Simulation summary

rev-vdW-DF2 gives Ta4AlGe [#97] a N(E) within ~0.2 eV of EF of 0.608 states/eV per atom.
DFT (r2SCAN) gives Ni3O2 [#63] a net magnetization of 0.76 μB per atom.
rVV10 predicts that FeRh4ZnPb2 [#123] has a B0 of 143 GPa.
HSE12s predicts that In4CuO7 [#12] (external pressure of 4 GPa) has a calculated bandgap energy of 0.00 eV.
HSEsol gives Ga3AlSe2S2 [#156] (uniaxial strain ε = +2.4% along [1-100]) a calculated bandgap energy of 1.92 eV.
DFT (r2SCAN) gives Ag3LaAs2 [#164] an energy at which optical absorption first reaches 10 per micrometre of 1.106 eV, a spectral reflectance at 589 nm of 50.24 %, an index of refraction at 589 nm of 3.952, an optical constant k at λ = 589 nm of 2.692, an index of refraction at 193 nm of 1.526 and an optical constant k at λ = 193 nm of 1.911.
DFT (LDA) predicts that Heusler FeCo2Ge [Fm-3m] (-3% biaxial strain in the (110) plane, other dimensions held) has a mean carrier speed at the Fermi energy of 1.888 10⁵ m/s, a spin polarization near EF of -69.89 % and a highest spin moment of any atom of 2.549 μB.
Stillinger-Weber (force field) predicts that Cd6S3SeTe2 [#8] has a B0 of 52 GPa.
r²SCAN+rVV10 predicts that scheelite-type barium molybdate has a calculated bandgap energy of 4.60 eV. In the lab, it shows an optical gap of 4.47 eV (scheelite, powder, ball-milled 30 min at 850 rpm, crystallite size 27 nm, UV-Vis absorption).
DFT (PBEsol) predicts that Ca2Au4AgSn3 [#115] has a N(E) within ~0.2 eV of EF of 0.445 states/eV per atom.
hybrid DFT (HSE06) gives Sc4Co2NiZn [#166] a ΔEf of -0.26 eV atom⁻¹.
hybrid DFT (HSE06) predicts that MoPt3 [#47] has a ΔEf of -0.30 eV atom⁻¹.
SCAN predicts that cubic tungsten carbide has a mean atomic volume of 10.3 Å^3/atom. In the lab, WC (P-6m2) shows a volume of 10.38 Å³/atom (diffraction).
hybrid DFT (HSE06) predicts that Ba3Cu6SiGe2 [#12] ((001) in-plane biaxial strain of +2.25%) has a mean atomic volume of 23.0 Å^3/atom.
DFT (r2SCAN) predicts that Pd2CuAuZn [Cmcm] has a crystal density of 12.39 g cm⁻³, a nearest-neighbor distance averaged over all atoms of 2.634 Å, an a-axis lattice constant of 4.010 Å, a b of 17.66 Å, a unit cell dimension c of 4.079 Å and a mean bond length between the Cu site and its 12 nearest neighbours of 2.780 Å.
DFT (LDA) predicts that UFeS3 [#63] has a net magnetization of 0.40 μB per atom.